{"compound": "Ag2HgGeS4", "space_group": "I-4", "method": "PET-MAD-S 1.6 (machine-learned potential)", "mean atomic volume [Å3/atom]": 23.3}
{"compound": "La2ScFeO6", "space_group": "Pm", "method": "PET-OMat-S (machine-learned potential)", "mean atomic volume [Å3/atom]": 15.8}
{"compound": "HfTi3Si3Ge", "space_group": "Pm", "system": "(010) plane strained biaxially by -0.8%", "method": "GGA-PBEsol", "mean atomic volume [Å3/atom]": 15.3}
{"compound": "InGa2Al2N5", "space_group": "Cm", "method": "r²SCAN", "mean atomic volume [Å3/atom]": 11.7}
{"compound": "face-centered cubic Ir", "system": "(111) plane strained biaxially by +1.5%", "method": "SevenNet-0 (machine-learned potential)", "mean atomic volume [Å3/atom]": 14.7, "observed": "unstrained Ir (Fm-3m): volume 14.15 Å³/atom (diffraction)"}
{"compound": "BaSrRu2O6", "space_group": "P4/mmm", "method": "SevenNet-0 (machine-learned potential)", "mean atomic volume [Å3/atom]": 13.0}
{"compound": "Pb2CdSe3", "space_group": "P-3m1", "method": "r²SCAN", "mean atomic volume [Å3/atom]": 27.1}
{"compound": "V6GaSi", "space_group": "Pm-3", "system": "-3% biaxial strain in the (001) plane", "method": "PET-MAD-S 1.6 (machine-learned potential)", "mean atomic volume [Å3/atom]": 12.8}
{"compound": "Fe3CoB4", "space_group": "Imm2", "system": "+1% strain applied along the [100] axis", "method": "MACE-MPA-0 (machine-learned potential)", "mean atomic volume [Å3/atom]": 7.8}
{"compound": "Fe2CoNi", "space_group": "Pmmm", "system": "(100) plane strained biaxially by +1%", "method": "EAM (force field)", "mean atomic volume [Å3/atom]": 11.5}
{"compound": "PbSi4Ge5", "space_group": "I-4m2", "system": "-1% biaxial strain in the (001) plane", "method": "r²SCAN", "mean atomic volume [Å3/atom]": 22.8}
{"compound": "YbZnS2", "space_group": "R-3m", "system": "external pressure of 2 GPa", "method": "PET-OMat-S (machine-learned potential)", "remark": "doubtful: it relaxed to a cell whose proportions differ from the given one's by over 8%", "mean atomic volume [Å3/atom]": 19.1}
{"compound": "NbMo4", "space_group": "R-3m", "method": "GGA-PBE", "mean atomic volume [Å3/atom]": 16.8}
{"compound": "In5P3As2", "space_group": "R3m", "method": "GGA-PBE", "mean atomic volume [Å3/atom]": 28.1}
{"compound": "In2GaAlO6", "space_group": "P-6m2", "system": "external pressure of 8 GPa", "method": "LDA", "mean atomic volume [Å3/atom]": 10.5}
{"compound": "cubic CsPbBr3", "space_group": "Pm-3m", "system": "+1.5% uniaxial strain along [110]", "method": "PET-OMAD-S (machine-learned potential)", "mean atomic volume [Å3/atom]": 40.6, "observed": "unstrained CsPbBr3 (Pm-3m): volume 40.45 Å³/atom (diffraction)"}